| Formula | Space group | Case | experiment | Functional | Calculated bandgap energy [eV] |
|---|---|---|---|---|---|
| YPd2Ga | Fm-3m | - | - | BLYP | 0.00 |
| Cd3SnSe2Te2 | Fmm2 | - | - | M06-SX | 0.00 |
| ScCo | Pm-3m | - | band gap 0 eV (CsCl type, a metal, no gap) | HISS | 0.00 |
| TaNb2Al | P4/mmm | - | - | PBEsol+DMFT | 0.00 |
| As2SeSCl2 | Pm | - | - | HSE06+D3(BJ) | 1.53 |
| ordered WSe0.75S0.25Te | Pm | - | - | hybrid DFT (HSE06) | 1.01 |
| LiIrSe2 | P-3m1 | on the lattice of LiIrS2 | - | hybrid DFT (HSE06) | 1.50 |
| Mn2CoGa | P4mm | on the lattice of Mn2CoAl | unstrained Mn2CoGa (F-43m): band gap 0 eV (metallic, no gap) | DFT (r2SCAN) | 0.00 |
| Ba3In2O6 | I4/mmm | - | band gap 2.8 eV (tetragonal, powder) | hybrid DFT (HSE06) | 2.14 |
| ordered AuInTe0.5Se1.5 | C2 | - | - | B1WC | 1.42 |
| AsAlNP | P2221 | - | - | DFT (r2SCAN) | 0.00 |
| MoNiAu2 | P4mm | - | - | MS-B86bl | 0.00 |
| Mg3TaNb2Pt6 | Cmmm | - | - | MS-PBEl | 0.00 |
| NaLi2Zr3Rh3Sn3 | Imm2 | under 6 GPa pressure | - | hybrid DFT (HSE06) | 1.84 |
| HfSnSSe3 | P3m1 | under 2 GPa pressure | - | HSE06+D3 | 0.88 |
| Si2Se2SO | C2 | - | - | GW (G0W0 from r2SCAN) | 4.35 |
| AgCuSc2S4 | I-42m | - | - | hybrid DFT (HSE06) | 2.53 |
| YNi2Ga2C | P4/mmm | - | - | HISS | 0.00 |
| ordered In0.5Al0.5P | P-4m2 | (110) biaxial strain, ε∥ = +1.5%, ε⊥ = 0 | In0.5Al0.5P (alloy, F-43m): smallest direct gap 2.69 eV (film, 5 K) | hybrid DFT (HSE06) | 2.24 |
| ordered Ge0.75Si0.25 | P-4m2 | +3% axial strain in the [001] direction | - | hybrid DFT (HSE06) | 0.76 |
| MgNdCo2P2 | P-3m1 | - | - | hybrid DFT (HSE06) | 0.00 |
| PbCd3TeSSe2 | Cm | - | - | DFT (r2SCAN) | 1.57 |
| AgCdAlS3 | Cm | - | - | DD-r2SCANH | 2.56 |
| ordered In0.75Ga0.25P0.25Sb0.75 | Pm | shear strain of +1.5% between the [001] and [010] directions | - | DFT (r2SCAN) | 0.00 |